* Cs3Au3Bi2(310) (Cmcm, orthorhombic): DFT-r2SCAN surface energy 0.19 J m-2
* K2ReCl2F4 (P2_1/m, monoclinic): DFT-r2SCAN density ρ 2.95 g/cm3, energy relative to competing phases 34 meV atom⁻¹, cohesive energy E_c 4.05 eV per atom
* Fe2HfSe4 (C2/m, monoclinic): r2SCAN+U+rVV10 cell volume per atom 23.9 Å^3/atom
* ScHfPt2GeAs (P2_1/m, monoclinic): r2SCAN+D4 net magnetic moment μ 0.00 Bohr magnetons per atom
* Sc3Si4Bi3 (P6_3/mmc, hexagonal): r2SCAN+rVV10 cell volume per atom 22.6 Å^3/atom
* InSi2Sb (P2_1, monoclinic): r2SCAN+rVV10 formation energy from the elements -0.01 eV per atom
* Sn2WO7 (P2_1/c, monoclinic): r2SCAN+rVV10 cell volume per atom 11.8 Å^3/atom
* V4CrRh (Cmmm, orthorhombic): DFT-r2SCAN (remark: the magnetic order is undecided) net magnetic moment μ 0.00 Bohr magnetons per atom
* Sr2In3N2 (Immm, orthorhombic): DFT-r2SCAN formation energy from the elements -0.48 eV per atom
* Y4GaN5 (Pca2_1, orthorhombic): DFT-r2SCAN density ρ 5.84 g/cm3, energy relative to competing phases 76 meV atom⁻¹, cohesive energy E_c 5.95 eV per atom
* lithium bismuthate (R-3, rhombohedral): DFT-r2SCAN formation energy from the elements -1.29 eV per atom
* Mn2CoB (C2/m): DFT-r2SCAN cell volume per atom 10.6 Å^3/atom
* HfW4C5 (P6_3/mmc, hexagonal): DFT-r2SCAN bulk modulus K 365 GPa
* titanium(IV) oxide (P6_3/mmc, hexagonal): r2SCAN+rVV10 cell volume per atom 11.2 Å^3/atom [experimental value: TiO2 (P42/mnm): volume = 10.41 Å³/atom (diffraction)]
* Zn3AuInO5 (P3m1): DFT-HSE06 theoretical band-gap energy 1.20 eV
* Sr5Bi6NiO12Br6 (Amm2, orthorhombic): DFT-HSE06 theoretical min. direct gap 3.34 eV
* SmCrCoSi2 (P4/nmm): DFT-r2SCAN cell volume per atom 16.1 Å^3/atom
* Hf4S5 (Pca2_1, orthorhombic): r2SCAN+rVV10 cell volume per atom 18.2 Å^3/atom
* ZrB3 (P-62m, hexagonal): DFT-r2SCAN formation energy from the elements -0.51 eV per atom
* KAl5P4Te2 (I-4m2, tetragonal): DFT-r2SCAN density ρ 3.15 g/cm3, cohesive energy E_c 3.85 eV per atom
* Be5BO5N (P3m1): DFT-r2SCAN cell volume per atom 6.7 Å^3/atom
* Mn3Fe2SiC (Fd-3m): DFT-r2SCAN formation energy from the elements -0.13 eV per atom
* SnWO3 (P-1, triclinic): r2SCAN+rVV10 formation energy from the elements -1.80 eV per atom
* Pt2Au2IrO5 (P2/m, monoclinic): DFT-r2SCAN formation energy from the elements -0.48 eV per atom
* LaTi3O6 (Cc, monoclinic): r2SCAN+U density ρ 4.84 g/cm3, energy relative to competing phases 140 meV atom⁻¹
* Mo4TcO14 (P3m1, trigonal): r2SCAN+U net magnetization after relaxing the spin orientations 0.00 T, resultant moment per magnetic site with spin orientations relaxed 0.00 μ_B
* SbAsSe3 (P31): r2SCAN+rVV10 ΔE_vac across an isolated layer 1.09 eV
* HgIn2GeAs4 (I-4): DFT-r2SCAN cell volume per atom 27.0 Å^3/atom
* hexagonal Laves phase HfFe2(0001): DFT-r2SCAN surface energy 2.60 J m-2
* Cu3Nb2O8 (P-1, triclinic): r2SCAN+U net magnetic moment μ 0.00 Bohr magnetons per atom
* AuIn3As2Te2 (P-42m): DFT-r2SCAN elastic shear modulus 13 GPa, elastic modulus (E) 34 GPa
* Cs2Ca5ClF11 (Cmmm, orthorhombic): DFT-r2SCAN density ρ 3.55 g/cm3, energy relative to competing phases 64 meV atom⁻¹, cohesive energy E_c 5.03 eV per atom